DFT results

| compound | symmetry | case | functional | remark | calculated band gap [eV] | expt. |
|---|---|---|---|---|---|---|
| intermetallic ZrAuIn | P6₃/mmc, #194 | - | hybrid DFT (HSE06) | - | 0.0 | - |
| SrRuP (strontium ruthenium phosphide) | P4/nmm, #129 | (100) slab, thickness t = 8.0 Å | hybrid DFT (HSE06) | - | 0.0 | - |
| Ga3AlBAs5 | Cm | (010) surface, 3.9 Å film | hybrid DFT (HSE06) | - | 2.3 | - |
| intermetallic NbNi(110) surface | P4/mmm, #123 | thickness t = 13.4 Å | DFT (PBEsol) | - | 0.0 | - |
| Ag2HgGeTe3S | P1 | - | hybrid DFT (HSE06) | - | 0.9 | - |
| Y4PdAg2Ga | R-3m | (10-10) surface, 4.3 Å film | hybrid DFT (HSE06) | - | 0.0 | - |
| ordered Cd₀.₂₅Mg₀.₅Zn₀.₂₅Te | Pmm2, #25 | - | optB88-vdW | - | 1.5 | - |
| Sc₅Sb₄S(100) surface | I4/mmm, #139 | thickness t = 8.1 Å | HSEsol | - | 0.0 | - |
| MgCd₂S₂Se | Cm, #8 | - | hybrid DFT (HSE06) | - | 2.6 | - |
| TiSe2 | P-3c1 | sheet, 1 layer | MS1 | doubtful: the gap is so narrow that the bands may be crossed or inverted | 0.1 | TiSe2 (P-3c1): band gap = 0.15 eV (film, 1 layer, 10 K, ARPES) |
| NbTi2Mo2S10 | Cm | - | HSE03 | - | 0.0 | - |
| Ag₈As (silver arsenide) | I4/mmm, #139 | (100) slab, thickness t = 4.3 Å | DFT-LDA | - | 0.0 | - |
| YSe2 | P-1 | - | M06-SX | - | 2.7 | - |
| intermetallic NbRu₆Al₅ | Immm, #71 | - | hybrid DFT (HSE06) | - | 0.0 | - |
| TlInF₃ (thallium indium fluoride) | C2/m, #12 | (010) slab, thickness t = 8.7 Å | HISS | - | 3.6 | - |
| intermetallic MoNi₂Zn(110) surface | P4/mmm, #123 | thickness t = 5.6 Å | DFT (PBEsol) | - | 0.0 | - |